Ti4Mn4N in Pmna by DFT-r2SCAN → volume 13.5 Å³/atom
WSi3 in I4/mmm by DFT-r2SCAN → volume 14.6 Å³/atom
Ca4Ru3SbO14 in R-3m by DFT-r2SCAN → volume 12.2 Å³/atom
Sc6InGaB2 in Fm-3m by DFT-r2SCAN → volume 20.1 Å³/atom
Mg2Sc2O5 in P-1 by DFT-r2SCAN → volume 10.8 Å³/atom
TiCr2In in I4/mmm by DFT-r2SCAN → volume 16.2 Å³/atom
hexagonal FeInO3 in P63/mmc by r2SCAN+U → volume 11.8 Å³/atom; vs experiment: volume 11.67 Å³/atom (296 K, diffraction)
Bi2IrO5 in Immm by r2SCAN+rVV10 → volume 13.0 Å³/atom